DFT results

* C11b Hf2Cu: PBE0 formation energy per atom -0.14 eV/atom
* spinel CdFe2O4 [Fd-3m, No. 227]: r2SCAN length of lattice vector a 8.710 angstrom; vs measured: a = 8.73 Å (spinel, 293 K)
* L21 Ni2MnSn: r2SCAN+rVV10 spin contribution to the Ni magnetic moment 0.29 μB, spin contribution to the Mn magnetic moment 3.82 μB
* Ba2SmInSe5 [Cmc21, No. 36]: LAK (remark: 4f levels left out) calculated smallest direct gap 1.80 eV
* 3R-LaCuO2: LDA calculated smallest direct gap 2.35 eV
* Re4Si7 [Cm, No. 8]: rev-vdW-DF2 V/N 13.8 Å³/atom
* hcp Y [P63/mmc]: vdW-DF2 spin contribution to the Y magnetic moment 0.00 μB
* Nd4InSbS9 [P43212, No. 96]: SCAN V/N 24.1 Å³/atom; vs measured: volume 23.53 Å³/atom (293 K, diffraction)
* Pr3Ga3Ge2O10S3 [P-62c, No. 190]: RPBE V/N 16.6 Å³/atom
* EuGa2Se4 [Fddd, No. 70]: revPBE calculated bandgap energy 0.28 eV
* zincblende CdTe [F-43m, No. 216]: LAK B0 36 GPa; vs measured: bulk modulus 42.4 GPa
* rock-salt CaSe [Fm-3m]: r2SCAN+rVV10 (remark: without LO-TO splitting) highest Γ-point phonon frequency 186 cm⁻¹; vs measured: highest zone-centre phonon 168 cm⁻¹ (single crystal, infrared reflection)
* rocksalt LiH: revPBE+D3 B0 43 GPa; vs measured: bulk modulus 35.7 GPa (NaCl structure)
* 3C-GaP: r2SCAN modulus of elasticity in shear (isotropic) 57.8 GPa, isotropic Poisson ratio ν 0.228, stiffness matrix element C11 141 GPa, stiffness matrix element C12 60.0 GPa, stiffness matrix element C13 60.0 GPa, stiffness matrix element C33 141 GPa; vs measured: shear modulus 56.5 GPa, Poisson's ratio 0.244 (isotropic average of measured elastic constants), C11 142 GPa (293 K), C12 62 GPa (cubic)
* Cs2AgBiCl6 double perovskite: vdW-DF-cx modulus of elasticity in shear (isotropic) 10.7 GPa, polycrystalline Young's modulus E 28.6 GPa, isotropic Poisson ratio ν 0.335, stiffness matrix element C11 48.7 GPa, stiffness matrix element C12 18.9 GPa, stiffness matrix element C13 18.9 GPa; vs measured: C11 42.8 GPa (single crystal, 293 K, Brillouin light scattering), C12 21.2 GPa (single crystal, 293 K, Brillouin light scattering)
* KB3O5 [P21/c, No. 14]: HSE06 formation energy per atom -2.52 eV/atom; vs measured: K2B6O10 (phase not stated): formation enthalpy -1107.4 kcal/mol, or -2.6679 eV/atom (polycrystal, 298 K, solution calorimetry)